When Cr3Pt (Pm-3n) is measured, the volume is 13.08 Å³/atom (diffraction). When A15 Cr3Pt (Pm-3n) is calculated with SCAN, the cell volume per atom is 12.1 A^3/atom.
We ran r2SCAN on orthorhombic Ta$_{2}$O$_{5}$ (Pmmn) (+3% uniaxial deformation along [010]) (remark: without LO-TO splitting) and found that its highest phonon wavenumber at q = 0 (without LO–TO splitting) is 959 cm⁻¹.
When orthorhombic CdMgTe$_{2}$ (Pmm2) is calculated with MACE-MPA-0 (machine-learned potential), the formation energy is -0.69 eV atom⁻¹.
We ran LDA on monoclinic Mg$_{2}$C$_{3}$ (C2/m) (+3.6% uniaxial deformation along [001]) and found that its cell volume per atom is 10.6 A^3/atom.
We ran LDA on hexagonal In$_{3}$P$_{2}$As (P6$_{3}$mc) and found that its cell volume per atom is 25.6 A^3/atom.
We ran PBEsol on tetragonal Ti$_{2}$CuSn (P4/mmm) and found that its minimum optical phonon frequency ω$_{min}$ at the Γ point (imaginary modes negative) is 132.2 cm⁻¹.
We ran PBEsol on tetragonal BiKF4 (No. 123) and found that its second-order elastic constant C$_{33}$ is 82.82 GPa, its second-order elastic constant C$_{44}$ is 21.04 GPa, its Hill-averaged Poisson ratio is 0.297, its speed of sound (longitudinal, polycrystalline) is 4.224 km s⁻¹, its shear sound speed (polycrystalline) is 2.270 km s⁻¹ and its elastic Debye temperature θ$_{D}$ is 297.8 K.
When hexagonal BaPd$_{3}$Ga$_{2}$ (P6/mmm) is calculated with BEEF-vdW, the cell volume per atom is 20.2 A^3/atom.